DFT results

crystal; symmetry; case; method; remark; result; experiment
rhombohedral ordered Na0.5Li0.5TaO3; R32, No. 155; -; GGA-PBEsol; -; volume 11.3 Å³/atom; -
rhombohedral CrN3NbW; R32, No. 155; -; SCAN; -; magnetic moment 0.31 μB/atom; -
B2 AlNi; -; -; GGA-PBEsol; -; volume 11.7 Å³/atom; volume = 11.96 Å³/atom (diffraction)
trigonal Hf2SSe5Zr; P3m1, No. 156; (0001) in-plane biaxial strain of +1.6%; PBE+D3(BJ); -; strain normal to the (0001) plane -0.648 %; -
cubic Ru2W; Fd-3m, No. 227; -; GGA-PBE; -; "density 14.27 g/cm³; mean distance to the nearest neighbour 2.658 Å; lattice constant a 7.109 Å; mean distance from the W site to its 16 nearest neighbours 2.980 Å"; -
rhombohedral COTi2; R-3m, No. 166; (11-20) in-plane biaxial strain of +1%; GGA-PBEsol; -; "lattice constant a 3.024 Å; lattice constant c 15.17 Å; density 5.176 g/cm³; mean distance to the nearest neighbour 2.115 Å; shortest distance from C to its first shell of neighbours 2.083 Å; longest distance from C to its first shell of neighbours 2.093 Å"; -
trigonal AsPPbZn; P3m1, No. 156; -; GGA-PBEsol; without LO-TO splitting; highest zone-center phonon 289 cm-1; -
hexagonal AgAl2Ni; P-6m2, No. 187; -; r²SCAN; -; mean Fermi velocity 7.317 10⁵ m/s; -
rhombohedral AgAlSSe; R3m, No. 160; -; PET-OMAD-S+D3(BJ) (machine-learned potential); without LO-TO splitting; highest zone-center phonon 529 cm-1; -
Ti3Ni3Al2; Pm; -; GGA-PBEsol; -; "shortest distance from Al to its first shell of neighbours 2.482 Å; longest distance from Al to its first shell of neighbours 3.047 Å"; -
19H-CSi; P3m1, No. 156; (10-10) in-plane biaxial strain of +0.5%; GFN1-xTB (tight binding); doubtful; electron effective mass 0.61 m_e; unstrained CSi (phase not stated): electron mass = 0.6 m_e (mean value)
MgZnCl4; C2/m; -1.6% biaxial strain in the (100) plane; HSE06@PBE; -; calculated band gap 5.95 eV; -
trigonal Ge3SSeTe; P3m1, No. 156; (11-20) in-plane biaxial strain of -0.75%; GGA-PBE; -; volume 23.9 Å³/atom; -
orthorhombic NiSi; Pmmn, No. 59; [010] axis strained uniaxially by -1.2%; GGA-PBEsol; -; "lattice constant a 2.989 Å; lattice constant b 3.232 Å; lattice constant c 4.679 Å; density 6.374 g/cm³; mean distance to the nearest neighbour 2.336 Å; shortest distance from Si to its first shell of neighbours 2.336 Å"; "NiSi (Pmmn): a = 3.021 Å (synchrotron powder XRD, on the paper's own axes); unstrained NiSi (orthorhombic, Pnma): density = 5.92 g/cm³ (theoretical density)"
monoclinic F8PdPt; C2, No. 5; ε = +1% along [100], all other strain components zero; GGA-PBE; doubtful; hole mass (harmonic mean over directions) 3.281 m_e; -
monoclinic Ge2NiRu; P2_1, No. 4; -; GGA-PBE; -; volume 13.8 Å³/atom; -
A-type Lu2O3; P-3m1, No. 164; (0001) in-plane biaxial strain of +0.75%; PBE+D3; -; "energy relative to the unstrained cell 1.273 meV/atom; mean in-plane stress, positive in tension 2.100 GPa"; -
orthorhombic ordered Sc0.5Al0.5N; Imma, No. 74; -; MACE-MPA-0 (machine-learned potential); -; energy relative to the P4/mmm order -73.51 meV/atom; -
hexagonal HfSSe; P6_3mc, No. 186; -; PBE+D3(BJ); -; volume 22.7 Å³/atom; -
orthorhombic B3N2P; Imm2, No. 44; [100] axis strained uniaxially by +1.6%; r²SCAN; doubtful; hole mass (harmonic mean over directions) 0.321 m_e; -
Zn4GeSiO8; I-4; -; rigid-ion Morse (force field); -; lowest optical phonon at the zone centre (negative if imaginary) 108.6 cm⁻¹; -
B2 AlIr; Pm-3m; on the lattice of AlCu; r2SCAN+SOC; -; calculated band gap 0.00 eV; -
tetragonal F4MgMn; P4/mmm, No. 123; -; GGA-PBE; -; electron effective mass 0.48 m_e; -
orthorhombic La4O2S2Se3; Amm2, No. 38; pressure: 1 GPa; GGA-PBE; -; "longest distance from S to its first shell of neighbours 2.749 Å; change in volume -2.613 %"; -
trigonal Al6As2P3Sb; P3m1, No. 156; -; PW91; -; formation energy -0.51 eV/atom; -
rhombohedral AlFeLa2O6; R-3, No. 148; (0001) in-plane biaxial strain of +1%; MACE-MPA-0 (machine-learned potential); -; volume 12.0 Å³/atom; -
tetragonal Cr2In; I4/mmm, No. 139; -; LDA; -; lowest optical phonon at the zone centre (negative if imaginary) 162.0 cm⁻¹; -
rutile GeO2; P4_2/mnm, No. 136; -; HSE06; -; calculated band gap 3.65 eV; band gap = 4.6 eV (rutile, single crystal, spectroscopic ellipsometry)
trigonal Au5CuSn6; P-3m1, No. 164; -; GGA-PBE; -; volume 23.0 Å³/atom; -
tetragonal Al2CuNi2Ru; P-4m2, No. 115; pressure: 10 GPa; GGA-PBEsol; -; density of states within about 0.2 eV of the Fermi level 0.782 states/eV per atom; -
triclinic O2Si; P1, No. 1; (001) in-plane biaxial strain of -2.4%; GGA-PBEsol; doubtful; hole mass (harmonic mean over directions) 6.512 m_e; -
orthorhombic B3GaSb4; Amm2, No. 38; -; GGA-PBEsol; -; "density 5.998 g/cm³; mean distance to the nearest neighbour 2.322 Å; lattice constant a 3.837 Å; lattice constant b 7.742 Å; lattice constant c 10.98 Å; mean distance from the B site to its 4 nearest neighbours 2.325 Å"; -